CdCu6Si (cadmium copper silicide) [P-6m2] by DFT (r2SCAN) -> density 8.625 g/cm³, mean distance to the nearest neighbour 2.557 Å, lattice constant a 5.246 Å, lattice constant c 4.215 Å, mean distance from the Cd site to its 12 nearest neighbours 2.630 Å
BaCaCu [I4mm] by DFT (r2SCAN) -> density 3.933 g/cm³, mean distance to the nearest neighbour 3.188 Å, lattice constant a 3.791 Å, lattice constant c 14.16 Å, mean distance from the Cu site to its 12 nearest neighbours 3.420 Å
zincblende MgSe, +3% equibiaxial strain in (001) by DFT (r2SCAN) -> density 3.215 g/cm³, mean distance to the nearest neighbour 2.591 Å, shortest distance from Se to its first shell of neighbours 2.591 Å, longest distance from Se to its first shell of neighbours 2.591 Å, strain normal to the (001) plane -4.374 %; vs experiment: unstrained MgSe (rock salt, Fm-3m): density 4.21 g/cm³
NaAgBr6 (sodium silver bromide) [R-3] by DFT (r2SCAN) -> density 4.296 g/cm³, mean distance to the nearest neighbour 2.634 Å, lattice constant a 6.403 Å, lattice constant c 19.93 Å, mean distance from the Br site to its first shell of neighbours 2.571 Å
A15 Mo3Sn [Pm-3n], -1.6% biaxial strain in the (110) plane by DFT (r2SCAN) -> density 10.40 g/cm³, mean distance to the nearest neighbour 2.597 Å, shortest distance from Sn to its first shell of neighbours 2.813 Å, longest distance from Sn to its first shell of neighbours 2.868 Å, strain normal to the (110) plane 1.426 %
KLi6AsO6 [R-3m] by DFT (r2SCAN) -> density 3.247 g/cm³, mean distance to the nearest neighbour 1.962 Å, lattice constant a 8.030 Å, lattice constant c 6.913 Å, mean distance from the As site to its 6 nearest neighbours 1.884 Å
GaAs (gallium arsenide) [P6_3/mmc] by DFT-PBEsol -> density 6.368 g/cm³, mean distance to the nearest neighbour 2.664 Å, lattice constant a 3.694 Å, lattice constant c 6.384 Å, shortest distance from Ga to another atom 2.664 Å; vs experiment: GaAs (zincblende, F-43m): density 5.31 g/cm³ (300 K)
SrMnGe (strontium manganese germanide) [P4/nmm] by DFT-PBEsol -> density 5.022 g/cm³
Ga2InNSb2 [Imm2] by DFT (r2SCAN) -> density 6.032 g/cm³, mean distance to the nearest neighbour 2.233 Å, lattice constant a 4.092 Å, lattice constant b 12.09 Å, lattice constant c 5.694 Å, mean distance from the In site to its 2 nearest neighbours 2.322 Å
ZnBr3 (zinc bromide) [C2] by DFT-PBEsol -> density 3.875 g/cm³, mean distance to the nearest neighbour 2.425 Å, lattice constant a 11.73 Å, lattice constant b 5.826 Å, β of the conventional cell 122.4 °, mean distance from the Zn site to its 4 nearest neighbours 2.409 Å
Si2SnGe [Cc] by hybrid DFT (HSE06) -> density 4.292 g/cm³, mean distance to the nearest neighbour 2.434 Å, lattice constant a 8.173 Å, lattice constant b 8.174 Å, lattice constant c 7.027 Å, β of the conventional cell 125.3 °
TiVW2N4 (titanium vanadium tungsten nitride) [Pmm2] by DFT (r2SCAN) -> density 11.25 g/cm³, mean distance to the nearest neighbour 2.124 Å, lattice constant a 2.774 Å, lattice constant b 2.841 Å, lattice constant c 9.790 Å, mean distance from the V site to its 6 nearest neighbours 2.129 Å
CaIn2Se4 (calcium indium selenide) [Fd-3m] by DFT (r2SCAN) -> density 4.866 g/cm³, mean distance to the nearest neighbour 2.783 Å, lattice constant a 11.69 Å, mean distance from the Ca site to its 4 nearest neighbours 2.791 Å
Ta2S5 (tantalum sulfide) [Cmmm] by DFT (r2SCAN) -> density 5.041 g/cm³, mean distance to the nearest neighbour 2.382 Å, lattice constant a 4.884 Å, lattice constant b 14.86 Å, lattice constant c 4.740 Å, mean distance from the S site to its first shell of neighbours 2.420 Å
RbCdYBr3Cl3 [P1] by hybrid DFT (HSE06) -> density 3.241 g/cm³, mean distance to the nearest neighbour 2.759 Å, lattice constant a 7.048 Å, lattice constant b 7.085 Å, lattice constant c 7.457 Å, mean distance from Br to its 2 nearest neighbours 2.791 Å
ScZrIr2 [Cmmm] by DFT (r2SCAN) -> density 12.54 g/cm³, mean distance to the nearest neighbour 2.825 Å, lattice constant a 6.280 Å, lattice constant b 6.972 Å, lattice constant c 3.148 Å, mean distance from the Zr site to its 14 nearest neighbours 3.011 Å
TaPt [P4/nmm] by DFT (r2SCAN) -> density 18.64 g/cm³, mean distance to the nearest neighbour 2.694 Å, lattice constant a 3.348 Å, lattice constant c 5.976 Å, mean distance from the Pt site to its 14 nearest neighbours 2.974 Å
Al2Se3 (aluminum selenide) [Imm2] by DFT (r2SCAN) -> density 3.810 g/cm³, mean distance to the nearest neighbour 2.363 Å, lattice constant a 3.853 Å, lattice constant b 11.66 Å, lattice constant c 5.645 Å, mean distance from the Se site to its first shell of neighbours 2.407 Å; vs experiment: Al2Se3 (defect wurtzite, P63mc): density 3.91 g/cm³
BeHg4SSe4 [R3m] by DFT (r2SCAN) -> density 7.333 g/cm³, mean distance to the nearest neighbour 2.491 Å, lattice constant a 4.172 Å, lattice constant c 52.26 Å, mean distance from the Hg site to its 4 nearest neighbours 2.625 Å
TlAlPAs [Cc] by hybrid DFT (HSE06) -> density 5.646 g/cm³, mean distance to the nearest neighbour 2.456 Å, lattice constant a 8.265 Å, lattice constant b 8.264 Å, lattice constant c 7.107 Å, β of the conventional cell 125.2 °
Au2In intermetallic [Cmc2_1] by DFT (r2SCAN) -> density 14.03 g/cm³, mean distance to the nearest neighbour 2.800 Å, lattice constant a 3.723 Å, lattice constant b 9.442 Å, lattice constant c 6.851 Å, mean distance from the In site to its 11 nearest neighbours 3.073 Å
MoGe [P213] by DFT-PBEsol -> density 9.269 g/cm³, mean distance to the nearest neighbour 2.484 Å, lattice constant a 4.943 Å, mean distance from the Mo site to its 13 nearest neighbours 2.828 Å
AgInSeS [Pm] by DFT (r2SCAN) -> density 5.213 g/cm³, mean distance to the nearest neighbour 2.497 Å, lattice constant a 5.922 Å, lattice constant b 4.239 Å, lattice constant c 8.469 Å, β of the conventional cell 90.69 °
antiperovskite Ca3SnO by hybrid DFT (HSE06) -> density 3.764 g/cm³, mean distance to the nearest neighbour 2.614 Å, lattice constant a 4.827 Å, mean distance from the Sn site to its 12 nearest neighbours 3.413 Å; vs experiment: a = 4.83 Å (cubic antiperovskite)